First-principles data

| Crystal | Space group | Case | Functional | Remark | Result | experiment |
|---|---|---|---|---|---|---|
| SrB2O4 | C2 | - | r2SCAN+rVV10 | - | B0 77 GPa | - |
| rubidium potassium technetium chloride (RbKTc2Cl6) | Fm-3m | - | DFT (r2SCAN) | - | total magnetic moment per atom 0.0 μB/atom | - |
| barium titanium sulfide (BaTiS3) | Cc | - | hybrid DFT (HSE06) | - | calculated minimum vertical gap between the valence and conduction bands 0.59 eV | BaTiS3 (hexagonal room-temperature phase, P63cm): band gap = 0.3 eV (300 K, scanning tunnelling spectroscopy) |
| samarium zinc germanide (SmZn2Ge2) | I4/mmm | - | the Hubbard-I limit (on PBEsol, with multiplets scaled to measurement) | - | valence of the f ion in the Hubbard-I limit 3; VB → f electron transfer energy in the Hubbard-I limit 0.6 eV | - |
| lithium manganese nickel germanide (LiMnNiGe) | F-43m | - | DFT (r2SCAN) | - | volumetric mass density 6.38 g/cm3; cohesive energy 3.59 eV/atom; DOS(EF) 0.253 per eV per atom | - |
| beryllium titanium nitride (BeTiN2) | P3m1 | - | hybrid DFT (HSE06) | - | calculated energy band gap 2.2 eV | - |
| Li2SiTeO6 | R3 | - | r2SCAN+rVV10 | - | cell volume per atom 9 A^3/atom | - |
| lanthanum iridium oxide (La2IrO6) | P2/c | - | DFT (r2SCAN) | - | maximum local moment m_max 0.85 Bohr magnetons; μ0M 0.00 T; lowest energy among non-FM spin configurations, referenced to FM -198 meV per magnetic atom | - |
| tetragonal ZrO2 | - | - | derived from diffusion Monte Carlo on cohesion (with LDA's fixed nodes, against r2SCAN+rVV10) | - | DMC lowering of the cohesive energy 0.05 eV/atom | - |
| CsBF4 | I41/amd | - | hybrid DFT (HSE06) | - | calculated energy band gap 10.4 eV | - |
| Li4Mo3O8 | Cm | - | DFT (r2SCAN) | - | E_f -2.2 eV/atom | - |
| gold gallium oxide (AuGaO2) | R-3m | - | hybrid DFT (HSE06) | - | calculated energy band gap 1.1 eV | - |
| rubidium lutetium hafnium oxide (RbLuHfO4) | Pmmn | - | HSEsol | - | E_f -3.2 eV/atom | - |
| Li2ReO3 | R-3c | - | r2SCAN+rVV10 | - | total magnetic moment per atom 0.0 μB/atom | - |
| Cs2CrS2F4 | C2/m | - | r2SCAN+rVV10 | - | total magnetic moment per atom 0.0 μB/atom | - |
| strontium vanadium oxide (SrV2O6) | C2/m | - | hybrid DFT (HSE06) | - | calculated minimum vertical gap between the valence and conduction bands 4.39 eV | - |
| lithium iron fluoride (Li5Fe3F12) | P1 | - | r2SCAN+U | - | maximum local moment m_max 4.07 Bohr magnetons; μ0M 0.28 T; lowest energy among non-FM spin configurations, referenced to FM -14 meV per magnetic atom | - |
| thallium protactinium selenide (TlPaSe3) | Pnma | - | r2SCAN+rVV10 | - | cell volume per atom 30 A^3/atom | - |
| AlSi2P5 | P21 | start: HSE06 | G0W0@HSE06 | - | smallest direct quasiparticle gap from G0W0 on top of HSE06 1.40 eV; excess of the smallest direct quasiparticle bandgap over the fundamental one in one-shot GW from HSE06 1.03 eV | - |
| cesium titanium bromide (Cs2TiBr6) | Fm-3m | - | hybrid DFT (HSE06) | - | calculated minimum vertical gap between the valence and conduction bands 2.73 eV | - |
| calcium uranium oxide (Ca4U2O9) | P3c1 | - | DFT (r2SCAN) | - | E_f -3.5 eV/atom | - |
| ThCr2Si2-type YIr2Si2 | - | - | DFT (r2SCAN) | - | cell volume per atom 16 A^3/atom | YIr2Si2 (P4/nmm): volume = 16.12 Å³/atom (293 K, diffraction) |
| indium chromium selenide (InCrSe3) | R3m | - | r2SCAN+rVV10 | the magnetic order is undecided | maximum local moment m_max 3.01 Bohr magnetons; μ0M 0.29 T; lowest energy among non-FM spin configurations, referenced to FM 0.0 meV per magnetic atom | - |
| ArNi2O4 | R-3m | - | r2SCAN+rVV10 | - | cell volume per atom 14 A^3/atom | - |
| cesium thallium bromide (Cs3TlBr4) | I41/amd | - | hybrid DFT (HSE06) | - | calculated energy band gap 4.8 eV | - |
| LiCrMo2O8 | C2/m | - | r2SCAN+U | - | volumetric mass density 4.09 g/cm3 | - |
| EuSn(BO3)2 | R-3 | - | DFT (r2SCAN) | the magnetic order is undecided | total magnetic moment per atom 0.7 μB/atom | - |
| Ho2(BF4)3F3 | P63/mmc | - | hybrid DFT (HSE06) | 4f moments left out | total magnetic moment per atom 0.0 μB/atom | - |
| cesium lanthanum mercury sulfide (CsLaHgS3) | Cmcm | - | r2SCAN+rVV10 | - | total magnetic moment per atom 0.0 μB/atom | - |
| tetragonal CsAuI3 perovskite | I4/mmm | gap: HSE06, wavelength: 589, thickness: 500 | r2SCAN+rVV10 with independent particles and HSE06's gap | - | high-frequency dielectric constant ε∞ in the independent-particle approximation 11.53 | - |
| Gd-Co-Ni compound Gd3Co13Ni2 | P6/mmm | - | DFT (r2SCAN) | - | total magnetic moment per atom 0.0 μB/atom | - |
| KSbSe2 | C2/c | - | DFT (PBE) | - | calculated energy band gap 1.3 eV | - |